{"compound": "orthorhombic NaB₁₅", "space_group": "Imma", "system": "single point on the r2SCAN geometry", "method": "mBJ", "calculated band gap [eV]": 0.40}
{"compound": "trigonal Cs₃Bi₂Br₉", "system": "lattice parameters and atomic positions from r2SCAN+rVV10", "method": "an optimally tuned hybrid with spin-orbit coupling", "calculated band gap [eV]": 3.12, "experimental value": "band gap 2.5 eV"}
{"compound": "CaTe2O5", "space_group": "P21/c", "method": "BLYP", "formation energy [eV per atom]": -1.66}
{"compound": "rock-salt YSb", "space_group": "Fm-3m", "method": "LDA", "volume [Å³ per atom]": 27.8, "experimental value": "volume 29.28 Å³/atom (diffraction)"}
{"compound": "olivine LiFePO₄", "system": "at the r2SCAN-D3 optimized geometry", "method": "HSE06", "remark": "on the structure from r²SCAN+D3", "electronic permittivity": 2.92}
{"compound": "orthorhombic perovskite SmScO₃", "system": "single point on the r2SCAN geometry", "method": "PBEsol with ACBN0's U's", "remark": "4f levels left out", "calculated band gap [eV]": 6.23, "experimental value": "SmScO3 (Pnma): optical gap 5.55 eV (from extrapolating the direct absorption edge, at an unstated temperature, by spectroscopic ellipsometry, on a film)"}
{"compound": "huntite-type GdFe₃(BO₃)₄", "method": "revPBE+D3", "remark": "D3 may have made this false", "isotropic shear modulus [GPa]": 48.2, "isotropic Young's modulus [GPa]": 131, "isotropic Poisson's ratio": 0.359, "elastic constant C11 [GPa]": 286, "elastic constant C12 [GPa]": 165, "elastic constant C13 [GPa]": 93.5}
{"compound": "cubic CsPbCl₃", "space_group": "Pm-3m", "method": "HSE06", "calculated least direct gap [eV]": 2.85}
{"compound": "ZrSiO4", "space_group": "I41/amd", "system": "on the r2SCAN structure", "method": "QSGW with the vertex", "calculated least direct gap [eV]": 8.42}
{"compound": "tetragonal MnSn₂", "space_group": "I4/mcm", "method": "r2SCAN+rVV10", "spin moment of Mn [μB]": 3.51, "experimental value": "ordered moment 2.33 μB (for Mn)"}
{"compound": "monoclinic Pb₂O₃", "space_group": "P2₁/c", "method": "revPBE", "volume [Å³ per atom]": 16.9, "experimental value": "volume 15.28 Å³/atom (diffraction)"}
{"compound": "ulexite (NaCaB₅O₆(OH)₆·5H₂O)", "method": "rVV10", "formation energy [eV per atom]": -1.71}